{"compound": "AlAsO4", "space_group": "Cmcm", "method": "rSCAN", "calculated Eg (direct) [eV]": 3.839}
{"compound": "NiCo₅Fe₂", "space_group": "I4/mmm, No. 139", "method": "BEEF-vdW", "formation enthalpy [eV/atom]": -0.01}
{"compound": "In5P2As3", "space_group": "I-4m2", "method": "GFN1-xTB (tight binding)", "C44 [GPa]": 22.63, "νH": 0.361, "Vickers hardness (empirical model) [GPa]": 2.702, "polycrystalline longitudinal sound velocity [km s⁻¹]": 3.976, "transverse elastic wave velocity in the polycrystal [km s⁻¹]": 1.854, "θD from elastic constants [K]": 206.0}
{"compound": "Ni₄FePt₃", "space_group": "Pmm2, No. 25", "method": "HSE06", "calculated energy gap [eV]": 0.00}
{"compound": "Pd3In4", "space_group": "R-3m", "method": "vdW-DF2", "formation enthalpy [eV/atom]": -0.36}
{"compound": "NbWTi4Si2C8", "space_group": "Pm", "method": "r²SCAN", "density of states within about 0.4 eV of the Fermi energy [states/eV per atom]": 0.296}
{"compound": "RbAlS2", "space_group": "Ama2", "method": "LDA", "E − E(Immm) [meV per atom]": 4.38}
{"compound": "In₂Ru₈NbSc₅", "space_group": "P2/m, No. 10", "method": "r²SCAN", "cell volume per atom [Å³ per atom]": 16.2}
{"compound": "Ni₃Pt₂CoFe₆", "space_group": "P4mm, No. 99", "method": "PET-OMat-S (machine-learned potential)", "formation enthalpy [eV/atom]": -0.08}
{"compound": "ZrBaF₆", "space_group": "Fm3̄m, No. 225", "system": "(110)-plane biaxial strain: -2.25%", "expt.": "unstrained ZrBaF6 (Cmme): volume 15.02 Å³/atom (293 K, diffraction)", "method": "PET-OMAD-S (machine-learned potential)", "cell volume per atom [Å³ per atom]": 23.7}
{"compound": "Cu₃Ni₅", "space_group": "R3̄m, No. 166", "method": "EAM (force field)", "minimum optical phonon frequency ω_min at the Γ point (imaginary modes negative) [cm⁻¹]": 130.6}
{"compound": "Ni₂Pt₅", "space_group": "I4/mmm, No. 139", "system": "+1% uniaxial deformation along [110]", "method": "MACE-MPA-0 (machine-learned potential)", "cell volume per atom [Å³ per atom]": 14.5}
{"compound": "NiBaO₃", "space_group": "P6₃mc, No. 186", "system": "(0001)-plane biaxial strain: +0.75%", "expt.": "unstrained NiBaO3 (P63mc): volume 13.20 Å³/atom (diffraction)", "method": "BEEF-vdW", "cell volume per atom [Å³ per atom]": 14.1}
{"compound": "ReTiS₄", "space_group": "P3̄m1, No. 164", "method": "rev-vdW-DF2", "cell volume per atom [Å³ per atom]": 18.4}
{"compound": "NiLaAs", "space_group": "P6₃/mmc, No. 194", "system": "fixed LaNiSb cell", "method": "rMS-RPBEl", "magnetization M [μ_B/atom]": 0.00}
{"compound": "W₂TaSe₄Te₂", "space_group": "P3m1, No. 156", "method": "rVV10", "cell volume per atom [Å³ per atom]": 23.9}
{"compound": "TaSn2S6", "space_group": "R-3", "method": "HSE06+D3(BJ)", "cell volume per atom [Å³ per atom]": 21.3}
{"compound": "TaS2", "space_group": "Fmm2", "system": "started as Cmm2", "expt.": "TaS2 (P63/mmc): volume 19.18 Å³/atom (diffraction)", "method": "r2SCAN+D3(BJ)", "cell volume per atom [Å³ per atom]": 19.7}
{"compound": "CBr4", "space_group": "C2/c", "method": "r2SCAN+D3(BJ)", "average distance from the Br site to the atoms in its nearest-neighbour shell [Å]": 1.945}
{"compound": "MnB₄", "space_group": "Immm, No. 71", "system": "+4.5% shear deformation between [001] and [100]", "method": "revTPSS", "magnetization M [μ_B/atom]": 0.12}
{"compound": "AlInSe₂", "space_group": "I4̄2d, No. 122", "system": "P = 1 GPa", "method": "GGA-PBEsol", "cell volume per atom [Å³ per atom]": 25.4}
{"compound": "CdAg₇", "space_group": "Fm3̄m, No. 225", "method": "r²SCAN", "density of states within about 0.2 eV of the Fermi energy [states/eV per atom]": 0.281, "C12 [GPa]": 94.12}
{"compound": "FeSbTe", "space_group": "P21/c", "method": "r²SCAN", "directional harmonic mean hole mass ⟨1/mh*⟩⁻¹ [mₑ]": 0.713}
{"compound": "ZnMnLa₂As₂S₂", "space_group": "P4̄m2, No. 115", "system": "(100)-plane biaxial strain: +0.5%", "method": "MACE-MPA-0 (machine-learned potential)", "cell volume per atom [Å³ per atom]": 23.1}